{"compound": "NiI2", "system": "two-dimensional (2D) nanosheet", "method": "PBEsol+U", "remark": "not the ground state; without LO-TO splitting", "ω_max(Γ) [cm⁻¹]": 188}
{"compound": "Cs2PbSiO4", "space_group": "P-3m1, No. 164", "method": "MACE-MPA-0 (machine-learned potential)", "remark": "without LO-TO splitting", "ω_max(Γ) [cm⁻¹]": 442}
{"compound": "GaN", "system": "(0001)-plane biaxial strain: -0.75%", "method": "vdW-DF2", "remark": "without LO-TO splitting", "ω_max(Γ) [cm⁻¹]": 620, "measured": "unstrained GaN (P63mc): highest zone-centre phonon 692 cm⁻¹ (300 K, inelastic x-ray scattering)"}
{"compound": "SnZn3O4", "space_group": "P3m1, No. 156", "method": "MACE-MPA-0 (machine-learned potential)", "remark": "without LO-TO splitting", "ω_max(Γ) [cm⁻¹]": 543}
{"compound": "zinc-blende CdTe", "space_group": "F-43m", "method": "PET-OMAD-S (machine-learned potential)", "remark": "without LO-TO splitting", "ω_max(Γ) [cm⁻¹]": 144, "measured": "highest zone-centre phonon 141 cm⁻¹ (Raman scattering)"}
{"compound": "SrVP2", "space_group": "I4/mmm", "method": "PET-OMat-S (machine-learned potential)", "remark": "without LO-TO splitting", "ω_max(Γ) [cm⁻¹]": 390}
{"compound": "ZnSiN2", "space_group": "P-6m2", "method": "DFT (LDA)", "remark": "without LO-TO splitting", "ω_max(Γ) [cm⁻¹]": 741}
{"compound": "wurtzite CdS", "system": "3 GPa", "method": "DFT (PBEsol)", "remark": "without LO-TO splitting", "ω_max(Γ) [cm⁻¹]": 315, "measured": "CdS (F-43m): highest zone-centre phonon 246 cm⁻¹ (film, 4.1 nm, 100 K, in situ resonant Raman)"}
{"compound": "CSi2O6", "space_group": "C222, No. 21", "method": "DFT (LDA)", "remark": "without LO-TO splitting", "ω_max(Γ) [cm⁻¹]": 1293}
{"compound": "SrPbSn2O6", "space_group": "P4/mmm", "method": "DFT (PBEsol)", "remark": "without LO-TO splitting", "ω_max(Γ) [cm⁻¹]": 736}
{"compound": "Bi2OSCl2", "space_group": "P-4m2, No. 115", "method": "SevenNet-l3i5 (machine-learned potential)", "remark": "without LO-TO splitting", "ω_max(Γ) [cm⁻¹]": 368}
{"compound": "Co2Ni", "space_group": "P4/nmm", "method": "EAM (force field)", "remark": "without LO-TO splitting", "ω_max(Γ) [cm⁻¹]": 317}
{"compound": "wurtzite InSb", "space_group": "P6_3mc, No. 186", "method": "MACE-MPA-0+D3(BJ) (machine-learned potential)", "remark": "without LO-TO splitting", "ω_max(Γ) [cm⁻¹]": 182, "measured": "InSb (zincblende, F-43m): highest zone-centre phonon 179.6 cm⁻¹ (300 K, polarized micro-Raman)"}
{"compound": "Cu3TeS3Cl", "space_group": "R3m", "system": "+1% biaxial strain in the (11-20) plane", "method": "DFT (r2SCAN)", "remark": "without LO-TO splitting", "ω_max(Γ) [cm⁻¹]": 351, "measured": "unstrained Cu3TeS3Cl (R3m): highest zone-centre phonon 359 cm⁻¹ (powder, Raman)"}
{"compound": "hexagonal CrSi2", "method": "DFT (PBEsol)", "remark": "without LO-TO splitting", "ω_max(Γ) [cm⁻¹]": 483, "measured": "highest zone-centre phonon 456 cm⁻¹ (single crystal, 295 K, circularly polarised Raman)"}
{"compound": "NbP", "space_group": "I4_1md, No. 109", "system": "2 GPa", "method": "DFT (PBEsol)", "remark": "without LO-TO splitting", "ω_max(Γ) [cm⁻¹]": 396, "measured": "NbP (I41md) at ambient pressure: highest zone-centre phonon 391 cm⁻¹ (single crystal, Raman at room temperature)"}
{"compound": "WO3", "space_group": "P4/nmm, No. 129", "system": "(110)-plane biaxial strain: -1.5%", "method": "DFT (PBE)", "remark": "without LO-TO splitting", "ω_max(Γ) [cm⁻¹]": 1050}
{"compound": "GeSbCl", "space_group": "P3m1, No. 156", "method": "DFT (PBEsol)", "remark": "without LO-TO splitting", "ω_max(Γ) [cm⁻¹]": 209}
{"compound": "ordered Cd0.5Hg0.5Se", "space_group": "P3m1, No. 156", "system": "(11-20)-plane biaxial strain: -4.5%", "method": "PET-MAD-S 1.6 (machine-learned potential)", "remark": "without LO-TO splitting", "ω_max(Γ) [cm⁻¹]": 192}
{"compound": "NbSi3C4", "space_group": "P3m1", "method": "DFT (r2SCAN)", "remark": "without LO-TO splitting", "ω_max(Γ) [cm⁻¹]": 854}
{"compound": "TaSi4C5", "space_group": "P3m1, No. 156", "method": "PET-OMat-S (machine-learned potential)", "remark": "without LO-TO splitting", "ω_max(Γ) [cm⁻¹]": 848}
{"compound": "hexagonal GaP", "system": "+1.5% equibiaxial strain in (0001), other strain components zero", "method": "DFT (r2SCAN)", "remark": "without LO-TO splitting", "ω_max(Γ) [cm⁻¹]": 366, "measured": "unstrained GaP (F-43m): highest zone-centre phonon 364.2 cm⁻¹ (far-infrared ellipsometry)"}
{"compound": "HfSiGe2", "space_group": "P-4m2, No. 115", "method": "PET-OMat-S (machine-learned potential)", "remark": "without LO-TO splitting", "ω_max(Γ) [cm⁻¹]": 336}
{"compound": "Ag2H6SeSO10", "space_group": "P1, No. 1", "system": "at the lattice parameters of Na2H6SeSO10", "method": "DFT (PBEsol)", "remark": "without LO-TO splitting", "ω_max(Γ) [cm⁻¹]": 3200}
{"compound": "Zn4ZrSb2As2", "space_group": "P4/mmm", "method": "MACE-MPA-0 (machine-learned potential)", "remark": "without LO-TO splitting", "ω_max(Γ) [cm⁻¹]": 203}
{"compound": "ordered Ge0.75Si0.25O2", "space_group": "C2, No. 5", "system": "(010)-plane biaxial strain: -1.6%", "method": "DFT (PBE)", "remark": "without LO-TO splitting", "ω_max(Γ) [cm⁻¹]": 1024}
{"compound": "GaInAsN", "space_group": "P3m1, No. 156", "method": "DFT (LDA)", "remark": "without LO-TO splitting", "ω_max(Γ) [cm⁻¹]": 483}
{"compound": "rock-salt YS", "space_group": "Fm-3m, No. 225", "method": "MACE-MPA-0 (machine-learned potential)", "remark": "without LO-TO splitting", "ω_max(Γ) [cm⁻¹]": 240}
{"compound": "hcp Rh", "space_group": "P6_3/mmc, No. 194", "system": "6 GPa", "method": "GFN1-xTB (tight binding)", "remark": "without LO-TO splitting", "ω_max(Γ) [cm⁻¹]": 199}
{"compound": "rock-salt PbTe", "space_group": "Fm-3m, No. 225", "system": "uniaxial [001] strain of -2.4%", "method": "DFT (r2SCAN)", "remark": "without LO-TO splitting", "ω_max(Γ) [cm⁻¹]": 62, "measured": "unstrained PbTe (Fm-3m): highest zone-centre phonon 31.69 cm⁻¹ (300 K, zone-centre TO phonon)"}
{"compound": "BN", "space_group": "Fmm2, No. 42", "system": "uniaxial [010] strain of -1%", "method": "r2SCAN+rVV10", "remark": "without LO-TO splitting", "ω_max(Γ) [cm⁻¹]": 1364, "measured": "unstrained BN (hexagonal, AA' stacking, P63/mmc): highest zone-centre phonon 1367 cm⁻¹ (infrared spectroscopy)"}
{"compound": "ordered Hf0.25Ti0.75", "space_group": "P4/mmm, No. 123", "system": "sheared by +6.75% between the [110] and [001] axes", "method": "BLYP", "remark": "without LO-TO splitting", "ω_max(Γ) [cm⁻¹]": 211}